compound, symmetry, method, result, experimental value
LiBaP, P63/mmc, HSE06, "calculated smallest direct band-gap energy E_g,dir 1.68 eV; mass per unit volume 3.82 g/cm^3; energy relative to competing phases -41 meV/atom", -
monoclinic Mg2GaSbN4, "Pc, monoclinic", HSE06, "calculated smallest direct band-gap energy E_g,dir 2.92 eV", -
tetragonal bismuth(III) oxychloride, "P4/nmm, tetragonal", HSE06+D3, "calculated smallest direct band-gap energy E_g,dir 4.19 eV; calculated E_g (with SOC) 3.27 eV; mass per unit volume 8.03 g/cm^3; energy relative to competing phases -119 meV/atom", "smallest direct gap = 3.5 eV (298 K, optical absorption), band gap = 3.3 eV (layered tetragonal, powder, diffuse reflectance), density = 7.72 g/cm³ (288 K)"
ScGaO3, C2/m, HSE06, "calculated smallest direct band-gap energy E_g,dir 5.33 eV; calculated E_g (with SOC) 5.33 eV; mass per unit volume 4.58 g/cm^3; energy relative to competing phases -10 meV/atom", -
monoclinic NaSbP2Se6, "P21, monoclinic", HSE06, "calculated smallest direct band-gap energy E_g,dir 2.44 eV", -
orthorhombic germanous oxide, "P212121, orthorhombic", HSE06, "calculated smallest direct band-gap energy E_g,dir 1.67 eV; calculated E_g (with SOC) 1.63 eV", -
rhombohedral Pb9(ClO4)2F16, "R-3, rhombohedral", HSE06, "calculated smallest direct band-gap energy E_g,dir 6.18 eV", -
triclinic chromium oxide (Cr6O11), "P-1, triclinic", HSE06, "calculated smallest direct band-gap energy E_g,dir 1.30 eV; mass per unit volume 4.98 g/cm^3; energy relative to competing phases 75 meV/atom", -